HSE06+D3 predicts that alpha-CdP2 has a computed direct gap Eg^dir of 2.50 eV, a computed Eg^SOC of 2.11 eV, a density of 4.30 g/cm^3 and a formation energy with respect to competing phases of -17 meV per atom. In the lab, it shows a density of 4.19 g/cm³ (α, single crystal, directly measured density). In the lab, CdP2 (P43212) shows a band gap of 2.06 eV (single crystal, 300 K) and a band gap of 2.02 eV (single crystal, 293 K).

HSE06 hybrid DFT predicts that NiAl15W8O48 (C2) (remark: the magnetic order is undecided) has a site magnetic moment (max.) of 0.87 Bohr magnetons and a magnetisation μ0M of 0.02 T.

HSE06 hybrid DFT gives La2Sn2O7 (P21/m) a computed energy band gap of 4.06 eV. As measured, La2Sn2O7 (cubic, Fd-3m) has an optical gap of 3.93 eV (hydrothermal powder, 13 nm crystallites, from absorption edge, UV-vis diffuse reflectance).

r2SCAN meta-GGA predicts that MgNb2Ru3 (P-3m1) has a V/N of 15.3 Å³ per atom.

r2SCAN meta-GGA predicts that TaGe (P213) has a resistivity–mean free path product of 16.8 10⁻¹⁶ Ω m², a ρ0λ along the optimal transport axis of 16.8 10⁻¹⁶ Ω m², a product of bulk resistivity and mean free path along the least favourable axis of 16.8 10⁻¹⁶ Ω m² and a majority-minus-minority spin polarisation of the current of 0.00 %.

r2SCAN meta-GGA predicts that V4SiC2 (P63/mmc) has a formation energy with respect to competing phases of 86 meV per atom and a DOS at the Fermi level of 0.51 per eV per atom.

r²SCAN+rVV10 predicts that Cs2CrH5 (P4/mmm) has an elongation of the equilibrium crystal shape of 1.14, a Wulff shape flatness of 1, a proportion of the equilibrium particle surface occupied by the dominant facet type of 49 %, a mean surface energy of the equilibrium morphology of 0.31 J/m^2, a formation energy ΔEf for a 5 nm crystallite of -0.187 eV atom⁻¹ and a sphericity of the Wulff shape of 0.915.

r2SCAN meta-GGA predicts that MnCo4Ge6 (I-42m) has a modulus of rigidity of 72 GPa and a Young's modulus of elasticity of 186 GPa.